Simulation summary

| formula | space group | case | functional | result | observed |
|---|---|---|---|---|---|
| Hf5ZrCN5 | Cm | -1.6% uniaxial strain along [001] | GGA-PBEsol | theoretical band gap 0.00 eV | - |
| Zr₄In₂CN | P3̄m1 | - | GGA-PBEsol | density of states within about 0.2 eV of the Fermi level 0.349 states/eV per atom | - |
| HfZr2S6 | P-3m1 | +0.75% shear strain between [1-100] and [11-20] | rev-vdW-DF2 | theoretical smallest direct gap 1.412 eV | - |
| ordered Cd₀.₅Zn₀.₅S | P3m1 | - | GGA-PBEsol | energy relative to the R3m structure 0.89 meV/atom | - |
| AgCo3 | Pmmm | - | GGA-PBEsol | Drude plasma energy (mean over directions) 6.126 eV; resistivity times mean free path, ρλ (mean over directions) 7.131 10⁻¹⁶ Ω m²; Poisson's ratio (Hill average) 0.324; longitudinal speed of sound in a polycrystal 5.306 km/s; transverse speed of sound in a polycrystal 2.710 km/s; elastic Debye temperature 394.1 K | - |
| Sr₃CoIrO₆ (strontium cobalt iridium oxide) | R3̄c | biaxially strained by +1.5% in the (0001) plane | GGA-PBEsol | strain normal to the (0001) plane -0.851 % | - |
| Hf-Co-Ni compound Hf₅Co₄Ni | P4/mmm | biaxially strained by +1% in the (001) plane | LDA | net moment 0.00 μB per atom | - |
| ω-titanium | - | - | spline MEAM (force field) | volume 17.2 Å³ per atom | Ti (P63/mmc): volume = 17.66 Å³/atom (diffraction) |